Calculated properties

ruthenium monosilicide [P2_13], fixed CoSi cell; r²SCAN; νH: 0.334; longitudinal sound velocity vl (polycrystalline): 9.319 km s⁻¹; shear sound speed (polycrystalline): 4.654 km s⁻¹; θD^el: 709.3 K
ScIn3N4 [Pm-3m], -1.2% uniaxial strain parallel to [111]; PBE; cell volume per atom: 12.6 Å³/atom
D03 triiron silicide; RPBE+SOC; net magnetic moment μ: 1.26 μ_B/atom; vs lab value: saturation moment per atom = 1.27 μB (D0_3, 6.5 K, bulk, prepared at 800 C)
strontium dialuminate [C2/c]; PBEsol; cell volume per atom: 13.1 Å³/atom; vs lab value: volume = 13.03 Å³/atom (diffraction)
Al2TaNbN4O2 [P1]; GW (G0W0 from PBE); calculated bandgap energy: 4.46 eV
half-Heusler MnPtSb; PBEsol; average DOS within approximately ±0.2 eV of the Fermi level: 0.265 states/eV per atom; average Fermi velocity: 7.775 10⁵ m/s; spin polarization near the Fermi level: 85.41 %; largest single-site spin moment (m_max): 3.706 Bohr magnetons; vs lab value: ordered moment = 4.02 μB (half-Heusler, for Mn, spin moment only, XMCD sum rules)
Ba3Ru2O7 [I4/mmm]; PBE; calculated bandgap energy: 0.00 eV
Ti3NiSi4 [Pm], -1.5% biaxial strain in the (100) plane; MACE-MPA-0 (machine-learned potential); cell volume per atom: 13.8 Å³/atom
yttrium antimonide [P6_3/mmc]; PBEsol; cell volume per atom: 29.6 Å³/atom; vs lab value: YSb (Fm-3m): volume = 29.28 Å³/atom (diffraction)
Ga2PAs [Cm], +3% uniaxial strain parallel to [100]; PBEsol; E_strain: 6.784 meV atom⁻¹; uniaxial normal stress (compression negative): 3.538 GPa
CrSb2 [Pnn2], -2.4% uniaxial strain along [010]; PBEsol; distance from Cr to its farthest first-shell neighbor: 2.662 angstrom; average transverse strain: 0.613 %
ScSb3SeTe5 [Cm]; MACE-MPA-0+D3(BJ) (machine-learned potential) (remark: doubtful: it relaxed to a cell whose proportions differ from the given one's by over 8%); bulk modulus K: 34 GPa
Sn2GeSiO8 [Pmmm], +1.6% uniaxial strain parallel to [100]; PBE; harmonic average of the effective mass of holes over crystal directions: 1.648 m0; E_strain: 2.478 meV atom⁻¹; uniaxial normal stress (compression negative): 4.688 GPa
Sr4SSe3 [R-3m], -0.5% uniaxial strain parallel to [11-20]; PET-OMat-S (machine-learned potential); E_strain: 0.139 meV atom⁻¹; uniaxial normal stress (compression negative): -0.304 GPa
MnBiSbTe4, ultrathin sheet, strained +3.6% along both in-plane axes; PBE+U; EA: 4.53 eV
NaSn3 [Pm-3m], -1.2% uniaxial strain parallel to [001]; PBEsol (remark: doubtful); average Fermi velocity: 7.095 10⁵ m/s